DFT results

Formula, Space group, Case, experiment, Functional, Remark, Result
La2MgGeO6, #148, "ε_biax = -3% in the (0001) plane, all other strains zero", -, TASK, doubtful, direction-averaged hole mass mh (harmonic mean) 1.698 m_e
Sn3VSSe7, #156, -, -, LDA, -, average DOS within approximately ±0.4 eV of the Fermi level 0.326 states/eV per atom; spin polarisation near the Fermi level 52.87 %; maximum site-projected spin moment 1.277 μ_B
GaNaCl3Br, #8, uniaxial strain ε = -2.4% along [010], -, evGW0@r2SCAN, -, calculated lowest direct band-gap energy E_dir 7.382 eV
kesterite SnCdAg2Se4, -, -, -, r2SCAN, -, volume 28.1 Å³/atom
NiPtFe2N, #123, under 10 GPa, -, HSE06, -, volume 11.1 Å³/atom
SnCu6Ge, #123, -, -, vdW-DF, -, average DOS within approximately ±0.2 eV of the Fermi level 0.315 states/eV per atom
NaSrPbNbO6, F-43m, -, -, PBEsol, without LO-TO splitting, highest Γ-point phonon frequency 839 cm⁻¹
TeO2, C2/c, -, -, mBEEF, -, direction-averaged hole mass mh (harmonic mean) 1.133 m_e
NiSrSb2O6, #146, -, -, HSE06, -, calculated E_gap 3.41 eV
Co2Ni3Pt5Cu6, P1, P1 order with 41% unlike pairs, -, PBEsol, -, magnetization M 0.34 μ_B/atom
CaGeTe2, #123, -, -, HSE06, doubtful, calculated E_gap 1.05 eV
ZnSn2SSe2, #36, lattice fixed to that of Cd2ZnSSe2, -, r2SCAN, -, average DOS within approximately ±0.4 eV of the Fermi level 0.132 states/eV per atom
Si2H2Cl4, #14, under 1 GPa, -, HSE06+D3, -, calculated lowest direct band-gap energy E_dir 5.842 eV
In2Pt12ZrHf, #139, -, -, MACE-MPA-0 (machine-learned potential), -, elastic constant C44 89.36 GPa; VRH Poisson's ratio 0.335; longitudinal wave velocity of the polycrystalline aggregate 4.218 km/s; polycrystalline transverse sound velocity 2.103 km/s; Debye temperature ΘD from the average sound velocity 275.6 K
AuCu, Pm-3m, -2.4% biaxial strain in the (001) plane, unstrained AuCu (P4/mmm): volume 14.39 Å³/atom (diffraction), PBEsol, -, volume 14.2 Å³/atom
AgNiPd6, #123, -, -, PBEsol, doubtful, magnetization M 0.16 μ_B/atom
W8NbZr2, #12, under 6 GPa, -, r2SCAN, -, volume 16.6 Å³/atom
Cd2SrK2Te4, #12, -, -, LDA, doubtful: it includes the strain energy of another functional's geometry, heat of formation -0.92 eV per atom
AlCu3Pt4, #139, -, -, PBEsol, -, K0 223 GPa
MoTiCSi, R3m, at 3 GPa, -, PET-OMat-S (machine-learned potential), -, volume 12.8 Å³/atom
Nb3SnO6, P6322, -, -, PBEsol, -, average DOS within approximately ±0.4 eV of the Fermi level 0.425 states/eV per atom
Al5GaInP7, #160, -, -, r2SCAN, -, volume 21.2 Å³/atom
RuV7, #229, -, -, PBEsol+SOC, -, average DOS within approximately ±0.2 eV of the Fermi level 1.368 states/eV per atom
RbNbP2O8, C2/m, -, -, HSE06+BSE, -, lowest direct exciton binding energy 1.210 eV; optical gap (lowest bright exciton) 3.542 eV; refractive index at 589 nm including excitonic effects 1.867
CoMnYGe2, #119, -, -, LDA, doubtful: it includes the strain energy of another functional's geometry, heat of formation -0.57 eV per atom
Li2BaSi, #194, -, Li2BaSi (Pmmn): density 2.95 g/cm³ (experimental), r2SCAN, -, lattice parameter along the a axis 4.558 Å; unit-cell edge length c 10.86 Å; crystallographic density Dx 3.046 g/cm^3; mean NN distance 2.757 Å
Pb2TeS, #123, -, -, rSCAN, -, volume 30.9 Å³/atom
platinum dialuminide (PtAl2), #139, -, PtAl2 (Fm-3m): density 7.963 g/cm³ (X-ray), r2SCAN, -, crystallographic density Dx 9.198 g/cm^3; mean NN distance 2.587 Å; lattice parameter along the a axis 3.381 Å; unit-cell edge length c 7.867 Å; mean bond length between the Pt site and its 14 nearest neighbours 2.894 Å
trilithium niobate (Li3NbO4), #217, -, -, PBEsol, -, median photon energy hν for optical transitions 8.155 eV
L21 AlCo2Nb, -, uniaxial strain ε = -1% along [001], -, vdW-DF-cx, -, calculated E_gap 0.00 eV
MoTiY2CSi2, #8, "Cm ordered phase, 100% dissimilar pairs", -, PBEsol, -, average DOS within approximately ±0.4 eV of the Fermi level 0.629 states/eV per atom
AlInAsSb, #11, -, -, PBEsol, -, crystallographic density Dx 5.987 g/cm^3; mean NN distance 2.664 Å; lattice parameter along the a axis 3.756 Å; b 4.969 Å; unit-cell edge length c 10.10 Å; lattice angle β of the conventional cell 94.96 degrees